1. cubic Laves phase EuRh₂, biaxial ε∥ = -2.4%, (001) plane: r2SCAN meta-GGA average volume per atom 18 Å³ per atom [experiment: unstrained EuRh2 (Fd-3m): volume = 17.73 Å³/atom (diffraction)]
2. kesterite Cu2CdGeSe4 (space group I-4): SG4 average volume per atom 23 Å³ per atom
3. ordered In₁.₂₅Ga₀.₇₅NAs (space group R3m): DFT (PBEsol) average volume per atom 19 Å³ per atom
4. Ga₆Ta₅ (space group Cmmm): PET-OMat-S (machine-learned potential) average volume per atom 17 Å³ per atom
5. tetra-auricupride (AuCu), biaxial ε∥ = -3%, (100) plane: MACE-MPA-0 (machine-learned potential) average volume per atom 15 Å³ per atom [experiment: unstrained AuCu (P4/mmm): volume = 14.39 Å³/atom (diffraction)]
6. HgPbSn₂Te₄ (space group Cmmm): r2SCAN meta-GGA average volume per atom 32 Å³ per atom
7. Na₃Se₄Ta (space group I4̄2m): MACE-MPA-0 (machine-learned potential) average volume per atom 33 Å³ per atom
8. Au₂BiInPd (space group P3m1): DFT (PBEsol) average volume per atom 24 Å³ per atom